Calculated properties

| Crystal | Symmetry | System | Theory | Remark | Result | experiment |
|---|---|---|---|---|---|---|
| tin telluride | Fm-3m | at the lattice parameters of GeTe | PBEsol | doubtful | density of electronic states g(E) within roughly 0.2 eV on either side of the Fermi level 0.117 states/eV per atom | - |
| SrVS3 | P6_3/mmc | - | r2SCAN+rVV10 | - | density of electronic states g(E) within roughly 0.2 eV on either side of the Fermi level 0.513 states/eV per atom; spin polarization ratio near the Fermi energy 89.70 %; largest local magnetic moment (spin contribution) 1.145 Bohr magnetons | - |
| InGa | Aem2 | - | LAK | - | density of electronic states g(E) within roughly 0.2 eV on either side of the Fermi level 0.201 states/eV per atom | - |
| WPb2 | P6_222 | - | LDA | - | density of electronic states g(E) within roughly 0.2 eV on either side of the Fermi level 0.641 states/eV per atom | - |
| NaGaS2 | P-6m2 | at the lattice parameters of InGaS2 | r2SCAN+D3(BJ) | - | density of electronic states g(E) within roughly 0.2 eV on either side of the Fermi level 0.632 states/eV per atom | - |
| Zr3P2S3 | P-62m | [0001] axis strained by -1.5%, remaining dimensions unchanged | LAK | - | density of electronic states g(E) within roughly 0.2 eV on either side of the Fermi level 0.142 states/eV per atom | - |
| MnP-type iron monophosphide | - | (001) in-plane biaxial strain of +3% | PBEsol | doubtful | density of electronic states g(E) within roughly 0.2 eV on either side of the Fermi level 0.314 states/eV per atom | - |
| Ca2AgSn | Amm2 | (100)-plane biaxial strain: +2.4%, cell clamped out of plane | PBEsol | doubtful: the k-mesh, or the interpolation on it, may be too coarse | density of electronic states g(E) within roughly 0.2 eV on either side of the Fermi level 0.570 states/eV per atom; average vF 4.200 10⁵ m/s | - |
| RuSi2 | Fm-3m | at the lattice parameters of CoSi2 | PBE | - | density of electronic states g(E) within roughly 0.2 eV on either side of the Fermi level 0.606 states/eV per atom; average vF 6.398 10⁵ m/s; C11 318.1 GPa; C12 357.1 GPa; C44 -43.81 GPa | - |
| CSi7 | P3m1 | - | PBEsol | - | density of electronic states g(E) within roughly 0.2 eV on either side of the Fermi level 0.106 states/eV per atom | - |
| SnGe | I-4m2 | under 4 GPa pressure | PBE | - | density of electronic states g(E) within roughly 0.2 eV on either side of the Fermi level 0.424 states/eV per atom; average vF 12.63 10⁵ m/s | - |
| Cd3BiAs | Cmme | - | LDA | - | density of electronic states g(E) within roughly 0.2 eV on either side of the Fermi level 0.349 states/eV per atom | - |
| aluminum | - | under 4 GPa pressure | LDA | - | density of electronic states g(E) within roughly 0.2 eV on either side of the Fermi level 0.380 states/eV per atom; average vF 14.90 10⁵ m/s; Drude ħω_p (rms average over x, y and z) 12.55 eV; product of resistivity and electron mean free path, averaged over directions 4.921 10⁻¹⁶ Ω m² | Al (Fm-3m) at ambient pressure: plasma energy = 15.2 eV (from fit of measured dielectric function to free-electron model, optical), product of resistivity and mean free path = 7.6 10⁻¹⁶ Ω m² (single crystal, by Fuchs' model, residual resistivity against thickness) |
| TiNbO4 | I-4m2 | - | SCAN | - | density of electronic states g(E) within roughly 0.2 eV on either side of the Fermi level 0.453 states/eV per atom; spin polarization ratio near the Fermi energy 76.20 %; largest local magnetic moment (spin contribution) 0.415 Bohr magnetons | - |
| PdIn | Pm-3m | - | revPBE | - | density of electronic states g(E) within roughly 0.2 eV on either side of the Fermi level 0.399 states/eV per atom; average vF 9.401 10⁵ m/s | - |
| ZrV3Si2Ge2 | Pm | - | revPBE | - | density of electronic states g(E) within roughly 0.2 eV on either side of the Fermi level 0.921 states/eV per atom | - |
| Fe2Ni | P-3m1 | - | TPSS | - | density of electronic states g(E) within roughly 0.2 eV on either side of the Fermi level 1.128 states/eV per atom; average vF 2.868 10⁵ m/s; spin polarization ratio near the Fermi energy -69.09 %; largest local magnetic moment (spin contribution) 2.564 Bohr magnetons | - |
| niobium disulfide | P-3m1 | - | GFN1-xTB (tight binding) | - | density of electronic states g(E) within roughly 0.2 eV on either side of the Fermi level 1.103 states/eV per atom; average vF 2.107 10⁵ m/s; Hill-averaged shear modulus GH 31.57 GPa; E_VRH 83.71 GPa; C11 119.3 GPa; C12 41.13 GPa | - |
| CrMoC2 | P4/mmm | - | PBE | - | density of electronic states g(E) within roughly 0.2 eV on either side of the Fermi level 0.416 states/eV per atom; average vF 4.227 10⁵ m/s; spin polarization ratio near the Fermi energy -3.29 %; largest local magnetic moment (spin contribution) 2.197 Bohr magnetons | - |
| TiGe | R-3m | - | LDA | - | density of electronic states g(E) within roughly 0.2 eV on either side of the Fermi level 0.978 states/eV per atom; average vF 3.727 10⁵ m/s | - |
| Nb4WSi5 | R-3m | - | PBEsol | - | density of electronic states g(E) within roughly 0.2 eV on either side of the Fermi level 0.633 states/eV per atom | - |
| Ba2MnNiO6 | P4/mmm | [110] axis strained by +1%, remaining dimensions unchanged | PBEsol | - | density of electronic states g(E) within roughly 0.2 eV on either side of the Fermi level 1.003 states/eV per atom; spin polarization ratio near the Fermi energy 3.42 %; largest local magnetic moment (spin contribution) 2.352 Bohr magnetons | - |
| MoReS2Se2 | - | two-dimensional crystal, in-plane uniaxial ε = +3%, ⊥ shortest lattice translation | rSCAN | - | density of electronic states g(E) within roughly 0.2 eV on either side of the Fermi level 0.457 states/eV per atom | - |
| LiCaGa2 | F-43m | - | LDA | - | density of electronic states g(E) within roughly 0.2 eV on either side of the Fermi level 0.486 states/eV per atom; average vF 5.665 10⁵ m/s | - |